With HSE06, we obtain for LiCuS2 [Pnnm] (-4.5% biaxial strain in (010), no Poisson relaxation) a calculated energy gap of 0.89 eV. With GGA-PBE, we obtain for a 2D form of TaWS2Se2 (remark: doubtful) a WF of 5.71 eV. With Tersoff (force field), we obtain for GeSi7 [P-43m] (+2% uniaxial strain along [111]) a strain energy of 4.168 meV/atom and a σ_uniaxial (tensile > 0) of 3.281 GPa. With GGA-PBE, we obtain for In3BP2As2 [Cm] an average of the 4 shortest interatomic distances from the B site of 2.171 Å. Calculations on SiS2 [P6_222] with GGA-PBE yield a harmonic average of the effective mass of holes over crystal directions of 1.016 m0. Calculations on NbSb2 [C2/m] (-3.6% biaxial strain parallel to (010)) with r²SCAN yield an average DOS within approximately ±0.2 eV of the Fermi level of 0.172 states/eV per atom, a strain energy of 44.94 meV/atom and an average in-plane stress (tensile positive) of -8.976 GPa. With PET-MAD-S 1.6 (machine-learned potential), we obtain for ordered GaSb0.5As0.5 [P3m1] (+3% biaxial strain parallel to (0001)) a strain energy of 17.46 meV/atom and an average in-plane stress (tensile positive) of 3.466 GPa. With r²SCAN, we obtain for NbAg [P4/nmm] (-1% biaxial strain in the (001) plane) a perpendicular strain ε⊥ along the (001) normal of 1.066 %. Calculations on Rb2AgSbBr6 [Fm-3m] with GGA-PBEsol yield an atomic volume of 33.6 Å³/atom. Calculations on Ga2AlAs3 [P3m1] (P3m1 ordering, 33% unlike pairs) with HSE06@PBE yield a calculated minimum direct energy gap of 1.157 eV. With GGA-PBE, we obtain for beta-NaS (remark: doubtful) a harmonic average of the effective mass of holes over crystal directions of 0.971 m0. With GGA-PBEsol, we obtain for ordered Ba0.5Ca0.5HfO3 [P4/mmm] an E_f of -3.42 eV/atom. Calculations on diamond cubic Si [Fd-3m] (at 1.5 GPa) with GFN1-xTB (tight binding) yield a compression modulus of 94 GPa. Experimentally, Si (Fd-3m) at ambient pressure has a bulk modulus of 99 GPa (experimental reference value). Calculations on rhombohedral KNbO3 [R3m] (at 4 GPa) with SevenNet-0 (machine-learned potential) (remark: without LO-TO splitting) yield a highest phonon wavenumber at q = 0 (without LO–TO splitting) of 565 1/cm. When KNbO3 (R3m) at ambient pressure is measured, the highest zone-centre phonon is 600 cm⁻¹ (A1(TO) frequency). Calculations on PdCuAl2 [P-3m1] (lattice parameters set to AuCuAl2 values) with GGA-PBE yield a softest optical mode frequency at q = 0 (negative if unstable) of 121.9 1/cm. Calculations on a sheet of MoTe2 with RPBE yield a calculated minimum direct energy gap of 1.021 eV.